Computed values

Calculations on hexagonal WSiC2 [P63mc] (uniaxially strained by -1.5% along [0001]) with MACE-MPA-0 (machine-learned potential) yield an atomic volume of 11.6 Å3/atom. Calculations on tetragonal ZnSnGe2O4 [I4mm] with PBE (remark: doubtful: it includes the strain energy of another functional's geometry) yield a ΔH_f of -1.22 eV atom⁻¹. Calculations on tetragonal Ca2HfZrO6 [P4/mmm] with SCAN yield an electron effective mass of 0.52 m_e. Calculations on cubic Si [Ia-3] (-1% biaxial strain parallel to (001)) with SCC-DFTB (tight binding) (remark: without LO-TO splitting) yield a highest Γ-point phonon frequency of 475 cm-1. In the lab, unstrained Si (diamond cubic, Fd-3m) shows a highest zone-centre phonon of 520 cm⁻¹ (single crystal, micro-Raman). Calculations on orthorhombic Ba3HfTi2O9 [Amm2] with PBEsol (remark: doubtful: it includes the strain energy of another functional's geometry) yield a ΔH_f of -3.31 eV atom⁻¹. With AM05, we obtain for hexagonal Pd2Si [P63/mmc] (at 1.5 GPa) an electronic DOS in a window of about ±0.2 eV centered on the Fermi energy of 0.446 states/eV per atom. With PBE, we obtain for hexagonal close-packed Ta a min. optical phonon freq. at Γ (imag. as negative) of -63.50 cm-1. Calculations on rock-salt HfN [Fm-3m] with PW91 yield an electronic DOS in a window of about ±0.2 eV centered on the Fermi energy of 0.315 states/eV per atom and a Fermi velocity averaged over the Fermi surface of 10.58 10⁵ m/s. With r2SCAN, we obtain for monoclinic Hf2Zr5N7 [C2/m] (33% unlike-species pairs, C2/m ordering) an atomic volume of 11.9 Å3/atom. With PBEsol, we obtain for cubic Co [Fm-3m] (uniaxially strained by -1.5% along [110]) an atomic volume of 10.3 Å3/atom. In experiments on unstrained Co (Fm-3m), the volume is 11.13 Å³/atom (291 K, diffraction). Calculations on tetragonal ScInAlN3 [I4mm] (+2% strain along [110], no Poisson relaxation) with PBEsol yield a mean NN distance of 2.076 Å, a shortest N–X distance (X in the first shell) of 2.032 Å and a d_max from N to its first coordination shell of 2.432 Å. Calculations on CsCl-type SiRu with PET-MAD-S 1.6 (machine-learned potential) yield a speed of sound (longitudinal, polycrystalline) of 6.795 km s⁻¹, a polycrystalline shear wave velocity of 3.857 km s⁻¹ and a Θ_D (elastic) of 551.9 K. With PBE, we obtain for trigonal ZrNb2CN2 [P-3m1] an out-of-plane (c-axis) ρλ product of 8.609 10⁻¹⁶ Ω m². Calculations on FeNi [R-3m] with PET-OMat-S (machine-learned potential) yield an atomic volume of 11.2 Å3/atom. Experiment gives FeNi (P4/mmm) a volume of 11.49 Å³/atom (diffraction). Calculations on orthorhombic TiZr2O6 [Immm] with HSE06 yield a calculated energy gap of 3.27 eV. With PET-MAD-S 1.6 (machine-learned potential), we obtain for monoclinic B8N7P [Cm] (uniaxially strained by -1.6% along [100]) an atomic volume of 6.4 Å3/atom. Calculations on tetragonal NbAgSi2 [P4/nmm] with PBEsol yield an atomic volume of 15.2 Å3/atom. With PBE, we obtain for monoclinic CdZn3Te4 [Pm] a calculated lowest direct band-gap energy E_dir of 1.119 eV. Calculations on B1 LiCl (+1% biaxial strain parallel to (001)) with PBEsol yield an atomic volume of 16.5 Å3/atom. When unstrained LiCl (Fm-3m) is measured, the volume is 17.00 Å³/atom (diffraction). Calculations on hexagonal HgS [P63mc] with PET-OMat-S (machine-learned potential) yield an atomic volume of 27.0 Å3/atom. In experiments on HgS (F-43m), the volume is 25.05 Å³/atom (diffraction). With optB88-vdW, we obtain for monoclinic ZrPtS4 [C2/m] (uniaxially strained by +1.6% along [001]) an electron effective mass of 0.38 m_e. Calculations on cubic Mo [Im-3m] (at 4 GPa) with PET-OMat-S (machine-learned potential) yield an atomic volume of 15.5 Å3/atom. Measurements on Mo (Im-3m) at ambient pressure find a volume of 15.57 Å³/atom (diffraction). With HSE06@PBE, we obtain for monoclinic In2GeSiO7 [Cm] (-1% biaxial strain parallel to (010)) a calculated lowest direct band-gap energy E_dir of 4.368 eV. Calculations on monoclinic CoPd3Si4 [Pm] with PBEsol yield a ρ_calc of 7.425 g/cm^3, a mean NN distance of 2.353 Å, a lattice parameter along the a axis of 5.469 Å, a b-axis length of 3.342 Å, a c of 6.003 Å and a lattice angle β of the conventional cell of 90.32 deg. Calculations on tetragonal NaMgSb [P4/nmm] (-3.6% biaxial strain parallel to (001), zero out-of-plane strain) with PBE (remark: doubtful) yield an average high-frequency dielectric constant of 9.417 and a direction-averaged n(0) of 3.069. With PBE, we obtain for rhombohedral RuCo3Si4 [R3] (+1% biaxial strain parallel to (0001)) an electronic DOS in a window of about ±0.2 eV centered on the Fermi energy of 0.588 states/eV per atom, a spin polarization near the Fermi level of -51.38 %, a maximum local spin moment of 0.290 μ_B, a strain energy per atom of 2.644 meV/atom and a mean in-plane normal stress in the tension-positive convention of 3.558 GPa. With LDA, we obtain for trigonal WNbSe2Te2 [P3m1] (-1.6% biaxial strain parallel to (0001)) (remark: doubtful) an electronic DOS in a window of about ±0.4 eV centered on the Fermi energy of 0.505 states/eV per atom. With PBEsol, we obtain for monoclinic Hf6CN3 [Pm] (-0.75% biaxial strain parallel to (100)) an atomic volume of 13.6 Å3/atom. Calculations on trigonal GeSi4C5 [P3m1] (in the unit cell of SnSi4C5) with GFN1-xTB (tight binding) yield a min. optical phonon freq. at Γ (imag. as negative) of 118.0 cm-1. With MACE-MPA-0 (machine-learned potential), we obtain for monoclinic K6TaNbSe16 [C2] a min. optical phonon freq. at Γ (imag. as negative) of 14.27 cm-1. With PET-OMat-S (machine-learned potential), we obtain for ZrCrMo4N6 [P3m1] an atomic volume of 10.2 Å3/atom. With r²SCANh, we obtain for tetragonal CdHgSe2 [P-4m2] a calculated energy gap of 0.70 eV.